Simulation summary

At the HSE06 level, TaPt2 (I4/mmm) (remark: without LO-TO splitting) shows a highest phonon wavenumber at q = 0 (without LO–TO splitting) of 183 cm-1.
According to PET-MAD-S 1.6 (machine-learned potential), Al2AsIn2P3 (P-4m2, No. 115) (uniaxial strain ε = +3% along [110]) (remark: without LO-TO splitting) has a highest phonon wavenumber at q = 0 (without LO–TO splitting) of 415 cm-1.
According to MACE-MPA-0 (machine-learned potential), 2H-AlCuO2 ((10-10) biaxial strain, ε = +0.8%) (remark: without LO-TO splitting) has a highest phonon wavenumber at q = 0 (without LO–TO splitting) of 736 cm-1. As measured, unstrained AlCuO2 (rhombohedral delafossite, R-3m) has a highest zone-centre phonon of 767.2 cm⁻¹ (Raman spectroscopy).
At the r2SCAN level, La2Pt2Zn (Immm, No. 71) (remark: without LO-TO splitting) shows a highest phonon wavenumber at q = 0 (without LO–TO splitting) of 169 cm-1.
At the PET-MAD-S 1.6 (machine-learned potential) level, AgCuFrPo2 (I-4m2, No. 119) (remark: doubtful: it relaxed to a cell whose proportions differ from the given one's by over 8%; without LO-TO splitting) shows a highest phonon wavenumber at q = 0 (without LO–TO splitting) of 138 cm-1.
At the PET-OMat-S (machine-learned potential) level, AlZr2 (I4/mcm, No. 140) (in the unit cell of Zr2Si) (remark: without LO-TO splitting) shows a highest phonon wavenumber at q = 0 (without LO–TO splitting) of 388 cm-1.
According to PET-MAD-S 1.6+D3(BJ) (machine-learned potential), tetradymite-type Bi2SeTe2 (remark: without LO-TO splitting) has a highest phonon wavenumber at q = 0 (without LO–TO splitting) of 150 cm-1. In experiments on Bi2SeTe2 (R-3m), the highest zone-centre phonon is 157.7 cm⁻¹ (8 K, Raman scattering).
At the PET-MAD-S 1.6+D3(BJ) (machine-learned potential) level, zincblende HgS (uniaxial strain ε = -0.5% along [001]) (remark: without LO-TO splitting) shows a highest phonon wavenumber at q = 0 (without LO–TO splitting) of 159 cm-1. In experiments on HgS (F-43m), the highest zone-centre phonon is 177 cm⁻¹ (film, optical spectra).
At the MACE-MPA-0 (machine-learned potential) level, LiO4TlZn3 (Cm, No. 8) (remark: without LO-TO splitting) shows a highest phonon wavenumber at q = 0 (without LO–TO splitting) of 565 cm-1.
According to PET-OMat-S (machine-learned potential), C2Hf3N2Nb (P4/mmm, No. 123) (remark: without LO-TO splitting) has a highest phonon wavenumber at q = 0 (without LO–TO splitting) of 586 cm-1.
According to r2SCAN, HgZn2Te3 (P3m1) (remark: without LO-TO splitting) has a highest phonon wavenumber at q = 0 (without LO–TO splitting) of 184 cm-1.
According to PET-OMAD-S (machine-learned potential), Hf2W3 (R-3m, No. 166) (remark: without LO-TO splitting) has a highest phonon wavenumber at q = 0 (without LO–TO splitting) of 182 cm-1.
At the HSE06 level, AuCaSiZn2 (I4mm, No. 107) (uniaxial strain ε = -3.6% along [100]) (remark: without LO-TO splitting) shows a highest phonon wavenumber at q = 0 (without LO–TO splitting) of 332 cm-1.
At the PBEsol level, CGeSn2 (R3m, No. 160) (remark: without LO-TO splitting) shows a highest phonon wavenumber at q = 0 (without LO–TO splitting) of 557 cm-1.
At the rVV10 level, Ge3S5Se (R3, No. 146) (remark: without LO-TO splitting) shows a highest phonon wavenumber at q = 0 (without LO–TO splitting) of 350 cm-1.
At the r²SCAN+D3(BJ)-ATM level, LuHfSbO6 (P312) (remark: without LO-TO splitting) shows a highest phonon wavenumber at q = 0 (without LO–TO splitting) of 682 cm-1.
At the PET-OMAD-S (machine-learned potential) level, MgZrRu4 (F-43m) (+1% biaxial strain in the (001) plane) (remark: without LO-TO splitting) shows a highest phonon wavenumber at q = 0 (without LO–TO splitting) of 303 cm-1.
According to SevenNet-0 (machine-learned potential), Ti2Pt2Ni2InAl (P-4m2) (-0.5% uniaxial strain along [001]) (remark: without LO-TO splitting) has a highest phonon wavenumber at q = 0 (without LO–TO splitting) of 285 cm-1.
At the r²SCAN+rVV10 level, Ca2Cl2MnO2 (I4/mmm, No. 139) (remark: without LO-TO splitting) shows a highest phonon wavenumber at q = 0 (without LO–TO splitting) of 589 cm-1.
According to r2SCAN, CaMg3O4 (Pmmm, No. 47) (remark: without LO-TO splitting) has a highest phonon wavenumber at q = 0 (without LO–TO splitting) of 610 cm-1.
At the PBEsol level, Cd2HgMgTe4 (P-42m, No. 111) (P = 4 GPa) (remark: without LO-TO splitting) shows a highest phonon wavenumber at q = 0 (without LO–TO splitting) of 284 cm-1.
According to PBEsol, AlGaP2 (P-4m2, No. 115) (remark: without LO-TO splitting) has a highest phonon wavenumber at q = 0 (without LO–TO splitting) of 434 cm-1.
According to PBEsol, Rb2S2Te (Cmc2_1, No. 36) ((001) biaxial strain, ε = +1%) (remark: without LO-TO splitting) has a highest phonon wavenumber at q = 0 (without LO–TO splitting) of 316 cm-1.
According to MACE-MPA-0 (machine-learned potential), CrAl4 (Im-3m) (remark: without LO-TO splitting) has a highest phonon wavenumber at q = 0 (without LO–TO splitting) of 359 cm-1.